Formula, Space group, System, Method, Result, experimental value
tetragonal Ga4SbAs2P, P-42m, -, DFT (PBEsol), ρ_calc 5.158 g cm⁻³; mean NN distance 2.441 Å; a-axis lattice constant 5.723 Å; lattice parameter c 5.715 Å; average Ga-site bond length (4 nearest neighbors) 2.479 Å, -
double perovskite strontium copper tellurate, -, -, DFT (PBE), ρ_calc 5.863 g cm⁻³; mean NN distance 2.102 Å; a-axis lattice constant 5.471 Å; lattice parameter c 8.750 Å; average Te-site bond length (6 nearest neighbors) 1.963 Å, "a = 5.431, c = 8.466 Å (diffraction)"
2H-SnS2, P-3m1, -, PBE+D3(BJ), ρ_calc 4.486 g cm⁻³; mean NN distance 2.585 Å; a-axis lattice constant 3.671 Å; lattice parameter c 5.797 Å; shortest Sn–X distance (X any atom) 2.585 Å, "density 4.5 g/cm³ (hexagonal), a = 3.646, c = 5.893 Å (trigonal layered, single crystal, single-crystal XRD)"
BaCdN2C2S2Cl2, Pm, -, DFT (PBEsol), ρ_calc 3.264 g cm⁻³; mean NN distance 1.864 Å; a-axis lattice constant 5.691 Å; b lattice parameter 4.107 Å; lattice parameter c 9.911 Å; conventional unit-cell parameter β 106.4 degrees, -
YGaAl2O6, Pm, -, DFT (PBEsol), ρ_calc 4.558 g cm⁻³; mean NN distance 1.867 Å; a-axis lattice constant 6.306 Å; b lattice parameter 3.130 Å; lattice parameter c 11.72 Å; conventional unit-cell parameter β 103.6 degrees, -
In2AsAl2N5, R3m, -, DFT (PBEsol), ρ_calc 5.462 g cm⁻³; mean NN distance 1.976 Å; a-axis lattice constant 3.400 Å; lattice parameter c 39.03 Å; average As-site bond length (4 nearest neighbors) 1.957 Å, -
trigonal LiCaAlF6 (LiCAF), P312, -, DFT (PBE), ρ_calc 2.866 g cm⁻³; mean NN distance 1.909 Å, "LiCaAlF6 (colquiriite, P-31c): density 2.95 g/cm³ (calculated from X-ray cell)"
Ni4GaAl7, R3m, -, DFT (PBEsol), ρ_calc 4.599 g cm⁻³; mean NN distance 2.434 Å; a-axis lattice constant 3.976 Å; lattice parameter c 39.04 Å; average Ni-site bond length (8 nearest neighbors) 2.437 Å, -
tetragonal AgCoErB2, I-4m2, -, DFT (PBEsol), ρ_calc 9.736 g cm⁻³; mean NN distance 2.169 Å; a-axis lattice constant 3.656 Å; lattice parameter c 9.076 Å; average Ag-site bond length (4 nearest neighbors) 2.295 Å, -
Mo, Fm-3m, -, DFT (PBE), ρ_calc 9.966 g cm⁻³; mean NN distance 2.828 Å; a-axis lattice constant 3.999 Å; average Mo-site bond length (12 nearest neighbors) 2.828 Å, Mo (Im-3m): density 10240 kg/m³
cubic CuDyRb2Cl6, Fm-3m, -, DFT (PBEsol), ρ_calc 3.854 g cm⁻³; mean NN distance 2.706 Å; a-axis lattice constant 10.17 Å; average Rb-site bond length (12 nearest neighbors) 3.595 Å, -
rhombohedral AlLu2ScO6, R3, -, DFT (PBE), ρ_calc 7.391 g cm⁻³; mean NN distance 2.012 Å; a-axis lattice constant 5.371 Å; lattice parameter c 13.97 Å; average Lu-site bond length (6 nearest neighbors) 2.240 Å, -
trigonal SnSi7, P3m1, -, DFT (PBEsol), ρ_calc 3.040 g cm⁻³; mean NN distance 2.381 Å; a-axis lattice constant 3.912 Å; lattice parameter c 13.00 Å; average Sn-site bond length (4 nearest neighbors) 2.523 Å, -
tetragonal Pt3P, I-4, -, DFT (PBE), ρ_calc 16.35 g cm⁻³; mean NN distance 2.373 Å; a-axis lattice constant 11.57 Å; lattice parameter c 3.736 Å; average first-shell bond length around the Pt site 2.962 Å, -
hexagonal NiRu2Ir, P-6m2, -, DFT (PBE), ρ_calc 14.05 g cm⁻³; mean NN distance 2.602 Å; a-axis lattice constant 2.706 Å; lattice parameter c 8.446 Å; average Ir-site bond length (12 nearest neighbors) 2.691 Å, -
NiCoSi4, R-3m, -, DFT (PBE), ρ_calc 4.900 g cm⁻³; mean NN distance 2.311 Å; a-axis lattice constant 3.803 Å; lattice parameter c 18.67 Å; average Ni-site bond length (8 nearest neighbors) 2.349 Å, -
cubic FeNi, Pm-3m, -, DFT (PBE), ρ_calc 8.206 g cm⁻³; mean NN distance 2.469 Å; a-axis lattice constant 2.851 Å; shortest Ni–X distance (X any atom) 2.469 Å, "FeNi (tetrataenite, P4/mmm): density 8.275 g/cm³ (calculated from cell)"
monoclinic VInAs2I2, Cm, -, PBE+D3(BJ), ρ_calc 5.710 g cm⁻³; mean NN distance 2.616 Å; a-axis lattice constant 15.06 Å; b lattice parameter 3.793 Å; lattice parameter c 6.165 Å; conventional unit-cell parameter β 109.9 degrees, -
tetragonal V2Y2O3S3, P-4m2, -, DFT (PBEsol), ρ_calc 4.385 g cm⁻³; mean NN distance 2.180 Å; a-axis lattice constant 3.679 Å; lattice parameter c 11.86 Å; average V-site bond length (5 nearest neighbors) 2.079 Å, -
trigonal SnSeS, P-3m1, -, PBE+D3(BJ), ρ_calc 5.593 g cm⁻³; mean NN distance 2.728 Å; a-axis lattice constant 3.724 Å; lattice parameter c 22.72 Å; average Sn-site bond length (6 nearest neighbors) 2.734 Å, -
orthorhombic BeF2 (beryllium fluoride), Ibam, -, PBE+D3(BJ), ρ_calc 2.264 g cm⁻³; mean NN distance 1.590 Å; a-axis lattice constant 4.416 Å; b lattice parameter 7.048 Å; lattice parameter c 4.432 Å; average F-site bond length (2 nearest neighbors) 1.590 Å, "BeF2 (amorphous, glass): density 1.99 g/cm³"
rhombohedral ScB4P5, R3m, -, DFT (PBEsol), ρ_calc 3.053 g cm⁻³; mean NN distance 2.016 Å; a-axis lattice constant 3.193 Å; lattice parameter c 44.93 Å; average first-shell bond length around the P site 1.956 Å, -
YScBN3, P3m1, -, DFT (PBE), ρ_calc 4.904 g cm⁻³; mean NN distance 2.150 Å; a-axis lattice constant 3.151 Å; lattice parameter c 7.352 Å; average B-site bond length (6 nearest neighbors) 2.046 Å, -
La2FeAlO6, R-3, -, DFT (PBEsol), ρ_calc 7.026 g cm⁻³; mean NN distance 2.007 Å; a-axis lattice constant 5.363 Å; lattice parameter c 13.00 Å; average La-site bond length (6 nearest neighbors) 2.567 Å, -
trigonal ZrW3S4Te4, P3m1, -, r²SCAN+D3(BJ), ρ_calc 7.981 g cm⁻³; mean NN distance 2.562 Å; a-axis lattice constant 3.406 Å; lattice parameter c 26.54 Å; average Zr-site bond length (6 nearest neighbors) 2.716 Å, -
Ir2Sb, Fm-3m, -, DFT (PBEsol), ρ_calc 15.53 g cm⁻³; mean NN distance 2.600 Å; a-axis lattice constant 6.004 Å; average Sb-site bond length (8 nearest neighbors) 2.600 Å, -
MgZnHf2O6, R3, -, DFT (PBEsol), ρ_calc 7.876 g cm⁻³; mean NN distance 2.031 Å; a-axis lattice constant 5.311 Å; lattice parameter c 14.05 Å; average Hf-site bond length (6 nearest neighbors) 2.092 Å, -
trigonal TaSi2C2Sn, P3m1, -, DFT (PBEsol), ρ_calc 7.429 g cm⁻³; mean NN distance 2.059 Å; a-axis lattice constant 3.079 Å; lattice parameter c 10.34 Å; average Ta-site bond length (10 nearest neighbors) 2.992 Å, -
orthorhombic AgLi4Cl5, Immm, -, DFT (PBE), ρ_calc 2.831 g cm⁻³; mean NN distance 2.562 Å; a-axis lattice constant 3.699 Å; b lattice parameter 5.277 Å; lattice parameter c 18.81 Å; average Li-site bond length (6 nearest neighbors) 2.613 Å, -
zinc-blende GaSb, F-43m, +4.5% biaxial strain in the (001) plane, DFT (PBEsol), ρ_calc 5.353 g cm⁻³; mean NN distance 2.687 Å; min. Ga–1NN distance 2.687 Å; longest Ga bond length in the first coordination shell 2.687 Å; strain component in the direction normal to (001) -4.575 %, unstrained GaSb (F-43m): density 5.6 g/cm³ (solid at its melting point)
trigonal Zn2STe, P3m1, "ordering with P3m1 symmetry, 12% of pairs unlike", DFT (PBE), ρ_calc 4.910 g cm⁻³; mean NN distance 2.467 Å; a-axis lattice constant 4.109 Å; lattice parameter c 26.87 Å, -
BaCaZr2O6, Cmmm, -, DFT (PBE), ρ_calc 5.260 g cm⁻³; mean NN distance 2.217 Å; a-axis lattice constant 8.208 Å; b lattice parameter 8.336 Å; lattice parameter c 4.207 Å; shortest Zr–X distance (X any atom) 2.088 Å, -